## rhombohedral Ca2AsPS6 (R3)
rVV10 results
calculated energy band gap: 2.1 eV

## Zn6S2Te3Se (Cm)
B3LYP results
calculated energy band gap: 1.7 eV

## half-Heusler LiMgP (F-43m)
DFT (PBEsol) results
calculated energy band gap: 1.4 eV
lab value: band gap = 2.3 eV (cubic MgAgAs type (C1b, half-Heusler), powder, 300 K, UV-Vis diffuse reflectance)

## monoclinic ordered In0.5Ga0.5Se0.75Te0.25 (Cm), -1% biaxial strain in the (100) plane
HSE06+D3(BJ) results
calculated energy band gap: 1.4 eV

## monoclinic ZrScY2P4 (P2/m)
rev-vdW-DF2 results
calculated energy band gap: 0.0 eV

## monoclinic ordered CrIn0.5Ga0.5O3 (Pm)
r2SCAN meta-GGA results
calculated energy band gap: 0.8 eV

## monoclinic ZrSrAs2O8 (C2/m), at 8 GPa
HSE06 hybrid DFT results
calculated energy band gap: 5.6 eV

## Se (C2221)
rSCAN results
calculated energy band gap: 1.5 eV
lab value: Se (P3121): band gap = 1.79 eV